DFT results

* Mn4PAs3 (Pm), +1.2% uniaxial strain along [001]: DFT (PBEsol) lattice constant a 5.322 Å, lattice constant b 3.282 Å, lattice constant c 5.995 Å, density 7.542 g/cm³, mean distance to the nearest neighbour 2.310 Å, shortest distance from P to its first shell of neighbours 2.240 Å
* Cu3PSe4 (Pmn21): r2SCAN meta-GGA lattice constant a 7.674 Å, lattice constant b 6.667 Å, lattice constant c 6.376 Å, density 5.471 g/cm³, mean distance to the nearest neighbour 2.314 Å, shortest distance from P to its first shell of neighbours 2.258 Å; vs experiment: a = 7.685, b = 6.656, c = 6.377 Å (on the paper's own axes)
* ZrTiPt2Si2 (R3m): HSE06 hybrid DFT lattice constant a 4.213 Å, lattice constant c 20.75 Å, density 9.143 g/cm³, mean distance to the nearest neighbour 2.531 Å
* SnPt4S3Se7 (P3m1), -1.5% biaxial strain in the (0001) plane: HSE06+D3 lattice constant a 3.619 Å, lattice constant c 27.88 Å, density 8.130 g/cm³, mean distance to the nearest neighbour 2.480 Å, shortest distance from Sn to its first shell of neighbours 2.644 Å, longest distance from Sn to its first shell of neighbours 2.653 Å
* rhombohedral ordered Hf₀.₇₅Zr₀.₂₅O₂ (R3̄m, No. 166), at p = 5 GPa: r2SCAN meta-GGA lattice constant a 3.549 Å, lattice constant c 34.77 Å, density 9.915 g/cm³, mean distance to the nearest neighbour 2.165 Å, shortest distance from Hf to its first shell of neighbours 2.161 Å, longest distance from Hf to its first shell of neighbours 2.171 Å
* CO2 (Pbcn), at 1 GPa: HSE06+D3 lattice constant a 4.698 Å, lattice constant b 6.212 Å, lattice constant c 5.778 Å, density 1.734 g/cm³, mean distance to the nearest neighbour 1.161 Å, shortest distance from C to its first shell of neighbours 1.161 Å; vs experiment: CO2 (solid, Pa-3) at ambient pressure: density 1582 kg/m³, or 1.582 g/cm³ (183 K)
* CuCoVO4 (Cmcm): PBE+U lattice constant a 5.812 Å, lattice constant b 8.728 Å, lattice constant c 6.290 Å
* hexagonal ordered In₀.₂₅Al₀.₇₅S (P6₃mc, No. 186): HSE06+D3 lattice constant a 3.622 Å, lattice constant c 32.59 Å, density 2.905 g/cm³, mean distance to the nearest neighbour 2.358 Å, shortest distance from Al to its first shell of neighbours 2.319 Å, longest distance from Al to its first shell of neighbours 2.580 Å